NbMoN2 in P-3m1
functional: PET-MAD-S 1.6 (machine-learned potential)
remark: without LO-TO splitting
maximum zone-center phonon frequency (no LO-TO splitting): 561 1/cm

alpha-Ga2O3 in R-3c, No. 167, (0001) plane strained biaxially by +2.4%, remaining dimensions unchanged
functional: DFT-r2SCAN
remark: without LO-TO splitting
maximum zone-center phonon frequency (no LO-TO splitting): 649 1/cm
experimental value: Ga2O3 (corundum, R-3c): highest zone-centre phonon 686.7 cm⁻¹ (film, Raman scattering)

tetragonal WSi2, uniaxial strain ∥ [100]: -2.25%, transverse dimensions constant
functional: PET-OMAD-S (machine-learned potential)
remark: without LO-TO splitting
maximum zone-center phonon frequency (no LO-TO splitting): 430 1/cm
experimental value: WSi2 (I4/mmm): highest zone-centre phonon 450 cm⁻¹ (film, Raman scattering)

LuAgNF in R3m
functional: PBE+D3(BJ)
remark: without LO-TO splitting
maximum zone-center phonon frequency (no LO-TO splitting): 486 1/cm

Ni3Ag3Sn2 in Pmm2, No. 25
functional: PET-OMat-S (machine-learned potential)
remark: without LO-TO splitting
maximum zone-center phonon frequency (no LO-TO splitting): 199 1/cm

LuF3 in P-3m1, No. 164, uniaxial strain ε = -1.2% along [0001]
functional: DFT-PBE
remark: doubtful; without LO-TO splitting
maximum zone-center phonon frequency (no LO-TO splitting): 448 1/cm
experimental value: unstrained LuF3 (Pnma): highest zone-centre phonon 528 cm⁻¹ (295 K, polarized Raman)

CoC2N2S2, sheet, uniaxial ΔL/L0 = +1.5% along the in-plane direction orthogonal to a shortest lattice vector
functional: MACE-MPA-0 (machine-learned potential)
remark: without LO-TO splitting
maximum zone-center phonon frequency (no LO-TO splitting): 2083 1/cm

SrSe2 in I4/mcm, No. 140, lattice parameters set to SrS2 values
functional: DFT-PBEsol
remark: without LO-TO splitting
maximum zone-center phonon frequency (no LO-TO splitting): 288 1/cm

Mg2SnSiO6 in R3
functional: rigid-ion Morse (force field)
remark: without LO-TO splitting
maximum zone-center phonon frequency (no LO-TO splitting): 830 1/cm

Y3AlN4 in R-3m, on the lattice of Sc3AlN4
functional: MACE-MPA-0 (machine-learned potential)
remark: without LO-TO splitting
maximum zone-center phonon frequency (no LO-TO splitting): 726 1/cm

SnSi3C4 in Amm2
functional: SevenNet-l3i5 (machine-learned potential)
remark: without LO-TO splitting
maximum zone-center phonon frequency (no LO-TO splitting): 806 1/cm

Cs4Au6S5 in P31m, No. 157, uniaxial strain ε = +1.5% along [0001]
functional: DFT-r2SCAN
remark: without LO-TO splitting
maximum zone-center phonon frequency (no LO-TO splitting): 350 1/cm

In4AlGa3N7Sb in Pm
functional: PET-MAD-S 1.6 (machine-learned potential)
remark: without LO-TO splitting
maximum zone-center phonon frequency (no LO-TO splitting): 705 1/cm

ordered Ta0.5Nb1.5SiC3 in P3m1, No. 156
functional: PET-OMAD-S (machine-learned potential)
remark: without LO-TO splitting
maximum zone-center phonon frequency (no LO-TO splitting): 789 1/cm

In2GaS3 in Immm, No. 71
functional: PET-MAD-S 1.6 (machine-learned potential)
remark: without LO-TO splitting
maximum zone-center phonon frequency (no LO-TO splitting): 214 1/cm

ZrSiO4 in I-4m2, No. 119
functional: MACE-MPA-0+D3(BJ) (machine-learned potential)
remark: without LO-TO splitting
maximum zone-center phonon frequency (no LO-TO splitting): 771 1/cm
experimental value: ZrSiO4 (zircon, tetragonal, I41/amd): highest zone-centre phonon 1008 cm⁻¹ (Raman spectroscopy)